With GAM, we obtain for ordered Cd₀.₂₅Hg₀.₇₅S₀.₂₅Te₀.₇₅ (#38) (+1.6% isotropic strain within the (001) plane) an energy difference ΔE with respect to the unstrained lattice of 1.509 meV/atom and an average in-plane stress (tensile positive) of 0.478 GPa.
Calculations on Ti₃Ir (#71) with r²SCAN yield a frequency of the lowest Γ-point optical mode (negative values denote imaginary frequencies) of 150.1 cm⁻¹.
Calculations on Zn₇S₂Se₃Te₂ (#160) with r²SCAN+rVV10 yield an average electron effective mass of 0.15 m₀.
Calculations on ZrZn₂Ge (#123) with GGA-PBEsol yield an electronic density of states near the Fermi level (within about 0.2 eV) of 0.313 states/eV per atom, an avg. Fermi velocity vF of 7.438 10⁵ m/s, a GH of 63.84 GPa, a VRH Young's modulus of 161.5 GPa, a C11 of 206.3 GPa and a C12 of 84.04 GPa.
With r²SCAN, we obtain for Mg4TaNbN6 (Cm) (at 10 GPa) an average volume per atom of 11.6 Å³/atom.
Calculations on CdHgZn4S6 (P3m1) with HSE (remark: without LO-TO splitting) yield a top zone-centre optical mode of 336 cm⁻¹.
With rev-vdW-DF2, we obtain for AlSbSiSe (#156) a formation energy per atom of -0.31 eV/atom.
Calculations on CaBeSi (#216) with r²SCAN yield a formation energy per atom of 0.05 eV/atom.
With SG4, we obtain for ordered In₀.₇₅Ga₀.₂₅P₀.₅Sb₀.₅ (#8) a Debye temperature derived from elastic moduli of 241.4 K.
Calculations on Co₂AlGe₂ (#164) (keeping the Co₂AlSi₂ lattice) with GGA-PBEsol yield a calculated band-gap energy of 0.00 eV.
With r²SCAN, we obtain for GeSi₂ (#141) (+0.8% isotropic strain within the (001) plane) an average volume per atom of 21.1 Å³/atom.
Calculations on ordered Ta₀.₅Nb₁.₅CN (#156) with HSE yield a calculated band-gap energy of 0.00 eV.
Calculations on WV₃S₆Te₂ (#156) with rVV10 yield a C13 of 13.35 GPa, a C33 of 54.13 GPa, a C44 of 7.67 GPa, a maximum atom-resolved spin moment of 0.829 μ_B and a VRH Poisson's ratio of 0.282.
Calculations on Hf2V2C3N (Pmmm) with BEEF-vdW yield an electronic density of states near the Fermi level (within about 0.2 eV) of 0.415 states/eV per atom.
Calculations on zinc-blende ZnSe (#216) with optB88-vdW yield an average volume per atom of 24.0 Å³/atom. As measured, it has a volume of 22.55 Å³/atom (diffraction).
With MS2, we obtain for LiAgIn₂Te₄ (#82) (keeping the LiAgGa₂Te₄ lattice) a calculated lowest direct bandgap of 1.362 eV.
Calculations on Ca₂MgTeO₆ (#12) with GGA-PBEsol yield a GH of 68.99 GPa, a VRH Young's modulus of 176.7 GPa, a VRH Poisson's ratio of 0.281, a longitudinal sound speed in the polycrystalline material of 6.979 km/s and a speed of sound (shear waves, polycrystal) of 3.854 km/s.
Calculations on NaAg₂GaCl₆ (#146) with r²SCAN+SOC yield a harmonic mean of the directional hole effective masses of 2.991 m₀.
Calculations on Nb₂GaC MAX phase (-0.75% isotropic strain within the (0001) plane) with HISS yield an average volume per atom of 14.0 Å³/atom.
Calculations on KTlBr2 (P4/mmm) with r²SCAN yield a GH of 7.52 GPa, a VRH Young's modulus of 19.80 GPa, a highest Gamma-point phonon wavenumber of the calculated cell of 116.9 cm⁻¹, a ΔE_mix vs. Fm3̄m KBr and Fm3̄m TlBr of -3.079 meV/atom, a VRH Poisson's ratio of 0.316 and a longitudinal sound speed in the polycrystalline material of 2.476 km/s.
Calculations on Sc₂ZrAlN (#123) with GGA-PBEsol (remark: without LO-TO splitting) yield a top zone-centre optical mode of 564 cm⁻¹.
With r²SCAN, we obtain for Ta₂ZrSi₆ (#21) a theoretical density of 7.622 g/cm³, a mean nearest-neighbour (NN) spacing of 2.590 Å, a lattice parameter along the a axis of 4.866 Å, a lattice parameter b of 8.354 Å, a cell length c of 6.664 Å and a mean Zr-site bond distance (CN = 10) of 2.747 Å.
With GGA-PBEsol, we obtain for ordered Mg₀.₄Zn₀.₆Se₀.₂Te₀.₈ (#160) (remark: without LO-TO splitting) a top zone-centre optical mode of 308 cm⁻¹.
Calculations on ZrTi2Se6 (R-3) (+1.5% biaxial strain in the (0001) plane) with HSE12s yield a calculated lowest direct bandgap of 1.123 eV.
Calculations on NiAgAl (#63) (keeping the NiCuAl lattice) with GGA-PBEsol yield a mean nearest-neighbour (NN) spacing of 2.389 Å and a mean Ag-site bond distance (CN = 14) of 2.688 Å.
With optB88-vdW, we obtain for AgLu2AsSe2 (I-4m2) a Debye temperature derived from elastic moduli of 85.32 K.
With DD-PBE0, we obtain for Cu₂ZnSiS₂Se₂ (#42) a calculated band-gap energy of 1.78 eV.
With PET-OMAD-S (machine-learned potential), we obtain for Al₂B₃N₄Sb (#44) a frequency of the lowest Γ-point optical mode (negative values denote imaginary frequencies) of 56.81 cm⁻¹.
Calculations on HfZr2Rh (P4/mmm) with HISS yield an average volume per atom of 20.1 Å³/atom.
With r²SCAN, we obtain for MgNb₂O₅ (#63) (remark: without LO-TO splitting) a top zone-centre optical mode of 931 cm⁻¹.
With r²SCAN, we obtain for YAgOS (#166) an average electron effective mass of 0.45 m₀.
Calculations on TaIrCoNi (#119) with r²SCAN+rVV10 yield a total magnetic moment per atom of 0.42 μB/atom.